Task: estimate the HSE06 hybrid DFT result for cubic perovskite TlNiF3 in Pm-3m.
Answer: V/N 14.0 Å³/atom

Task: estimate the r2SCAN meta-GGA result for ZrCoGe in Pnma (-1% uniaxial strain along [010]).
Answer: V/N 15.3 Å³/atom

Q: What does PET-OMat-S (machine-learned potential) give for Ag3Sn4 in P-3m1?
A: The V/N is 25.0 Å³/atom.

Q: What does SevenNet-0+D3(BJ) (machine-learned potential) give for C4H6N2S2Sn in Pmmn (at 3 GPa)?
A: The V/N is 11.5 Å³/atom.
When C4H6N2S2Sn (Pmmn) at ambient pressure is measured, the volume is 13.92 Å³/atom (174 K, diffraction).

Task: estimate the r2SCAN+rVV10 result for Ga7P2As3Sb2 in Cm (at 2 GPa).
Answer: V/N 22.8 Å³/atom

Q: What does rev-vdW-DF2 give for Hf2NbS3Te3 in P3m1?
A: The V/N is 24.5 Å³/atom.

Task: estimate the HSE06 hybrid DFT result for TiV2W in Immm (-2% biaxial strain in the (100) plane).
Answer: V/N 14.4 Å³/atom

Task: estimate the r2SCAN meta-GGA result for CSi7 in P-4m2 (-3% uniaxial strain along [110]).
Answer: V/N 17.1 Å³/atom

Q: What does r2SCAN meta-GGA give for Cd4STe3 in P-43m (remark: doubtful)?
A: The V/N is 32.6 Å³/atom.

Task: estimate the DFT (PBEsol) result for MgAg2SiSe4 in I-42m.
Answer: V/N 24.6 Å³/atom

Q: What does DFT (PBEsol) give for BaPdLiGa in R3m?
A: The V/N is 23.7 Å³/atom.

Q: What does HSE06 hybrid DFT give for RbBe4As3 in P4/mmm?
A: The V/N is 17.9 Å³/atom.

Q: What does SevenNet-0 (machine-learned potential) give for TiMoPt4Ag2 in P-4m2?
A: The V/N is 16.0 Å³/atom.

Q: What does DFT (PBEsol) give for Sc2Ir4SnGe in P4/nmm?
A: The V/N is 15.6 Å³/atom.

Task: estimate the DFT (PBEsol) result for TaWMoCo5 in Amm2.
Answer: V/N 12.2 Å³/atom

Task: estimate the DFT (PBEsol) result for La2Cr2CSi2 in I4/mmm.
Answer: V/N 17.8 Å³/atom

Q: What does r2SCAN meta-GGA give for HfSi3C2Ge2 in P-4m2?
A: The V/N is 15.1 Å³/atom.

Q: What does PET-OMat-S (machine-learned potential) give for Y2Pt10Al3Ga in Amm2?
A: The V/N is 16.1 Å³/atom.

Q: What does HSE06 hybrid DFT give for NbTi2Si2C5 in P3m1?
A: The V/N is 12.1 Å³/atom.

Q: What does PET-OMat-S (machine-learned potential) give for SrSiTaVO8 in P3?
A: The V/N is 14.6 Å³/atom.

Task: estimate the AM05 result for Cu3Sn2Sb in P4/mmm.
Answer: V/N 18.1 Å³/atom

Q: What does r2SCAN meta-GGA give for MgCu2SiS4 in Pmn21 (-0.5% biaxial strain in the (001) plane)?
A: The V/N is 18.5 Å³/atom.
Experiment gives unstrained MgCu2SiS4 (Pmn21) a volume of 18.83 Å³/atom (293 K, diffraction).

Q: What does PET-MAD-S 1.6 (machine-learned potential) give for NaF5 in I41/amd?
A: The V/N is 13.5 Å³/atom.

Q: What does PET-OMat-S (machine-learned potential) give for TaWNb2Si4As4 in I4mm?
A: The V/N is 16.1 Å³/atom.